When the (100) surface of Y2ScInN4 (Pmm2) (11.9 Å film) is calculated with DFT-PBEsol, the EA is 2.50 eV.

When the (010) surface of orthorhombic bismuth selenide iodide (Pnma) (6.3 Å thick film) is calculated with DFT (LDA), the EA is 4.44 eV. Experiment gives BiSeI (Pnma) an electron affinity of 4.1 eV (film, UPS ionisation energy minus the measured optical gap).

We ran DFT-PBEsol on the (100) surface of GdF3 (Pnma) (9.8 Å film) and found that its EA is 3.43 eV.

When the (100) surface of monoclinic Tl3In2I5 (C2/m) (14.0 Å thick film) is calculated with DFT-PBEsol (remark: doubtful: the cells may differ in a second way, such as a distortion that only some of them made, so their differences needn't come from the stated change), the EA is 3.48 eV.

When the (11-20) surface of trigonal Pb2CdSTe2 (P-3m1) (6.5 Å thick film) is calculated with HSEsol, the EA is 3.97 eV.

When the (010) surface of monoclinic NbVO5 (P21/m) (9.2 Å thick film) is calculated with DFT-HSE06, the EA is 4.56 eV.

We ran DFT (LDA) on the (11-20) surface of BaBi2O6 (P-31m) (8.4 Å film) and found that its EA is 6.44 eV.

We ran DFT-HSE06 on the (10-10) surface of trigonal potassium bismuth disulfide (P-3m1) (7.0 Å thick film) and found that its EA is 3.26 eV.

We ran vdW-DF2 on the (100) surface of orthorhombic Cu2GeSSe2 (Cmc21) (11.5 Å thick film) and found that its EA is 4.72 eV.

When the (010) surface of K2HgSeTe (P21/m) (9.1 Å film) is calculated with HISS+SOC, the EA is 2.47 eV.

We ran DFT (LDA) on the (10-11) surface of trigonal Ba2SH2 (P-3m1) (10.2 Å thick film) and found that its EA is 1.20 eV.

When a nanosheet of monoclinic InGa2Te3 (Cm) (1 layer thick) is calculated with PBEsol+D3, the EA is 3.38 eV.

When the (11-20) surface of trigonal SrGaSiH (P3m1) (4.2 Å thick film) is calculated with DFT-HSE06, the EA is 2.95 eV.

When a nanosheet of monoclinic Sc2BiSbTe6 (Pm) (2 layers thick) is calculated with HSEsol (remark: doubtful), the EA is 3.42 eV.

When a (100)-oriented slab of CuAsSe2 (≈8-Å-thick layer, indices in the ordered crystal's lattice basis) is calculated with DFT-HSE06, the EA is 4.45 eV.

When the (100) surface of tetragonal SrCuSF (P4/nmm) (17.5 Å thick film) is calculated with DFT-HSE06, the EA is 1.74 eV.

When the (100) surface of orthorhombic zinc diphosphide (Pna21) (18.4 Å thick film) is calculated with PBEsol+D3(BJ), the EA is 3.71 eV.

When the (110) surface of cubic CsBaIrH6 (F-43m) (8.8 Å thick film) is calculated with rSCAN, the EA is 1.50 eV.

We ran PBEsol+D3(BJ) on the (100) surface of triclinic NaPSe3 (P-1) (11.8 Å thick film) and found that its EA is 4.10 eV.

We ran EV93 on the (100) surface of orthorhombic Cd3S2Te (Imm2) (8.5 Å thick film) and found that its EA is 3.45 eV.

When the (100) surface of In3Ga2P5 (C2) (18.0 Å film) is calculated with DFT (LDA), the EA is 3.71 eV.

When the (100) surface of tetragonal Ga5PAs2Sb2 (I-4m2) (4.1 Å thick film) is calculated with DFT-HSE06, the EA is 3.71 eV.

We ran DFT-r2SCAN on the (010) surface of monoclinic Mg3ZnO4 (Cm) (6.6 Å thick film) and found that its EA is 2.64 eV.

We ran DFT-r2SCAN on the (010) surface of Sr2CaP4 (Fdd2) (12.8 Å film) and found that its EA is 2.19 eV.

We ran DFT (LDA) on the (110) surface of tetragonal Al2SiTe (I-42d) (14.7 Å thick film) and found that its EA is 4.62 eV.

When the (100) surface of orthorhombic InSbSe3 (Pnma) (5.0 Å thick film) is calculated with DFT (LDA), the EA is 4.95 eV.

When the (110) surface of Pb4SSe2Te (P4/mmm) (12.3 Å film) is calculated with DFT-PBEsol, the EA is 3.69 eV.

We ran DFT-PBEsol on the (11-20) surface of rhombohedral cadmium monosulfide (R3m) (6.2 Å thick film) and found that its EA is 4.07 eV. As measured, CdS (P63mc) has an electron affinity of 4.5 eV (n-type).

When the (100) surface of orthorhombic BeGeN2 (Pna21) (12.9 Å thick film) is calculated with DFT-HSE06, the EA is 3.49 eV.

We ran HSE06+D3 on a nanosheet of monoclinic diindium pentatelluride (C2/m) (2 layers thick) and found that its EA is 3.78 eV.

We ran DFT (LDA) on the (100) surface of BeCu2Br4 (I-42m) (11.2 Å film) and found that its EA is 3.89 eV.

When the (11-20) surface of rhombohedral CsRbO (R3m) (10.3 Å thick film) is calculated with MGGAC, the EA is 0.88 eV.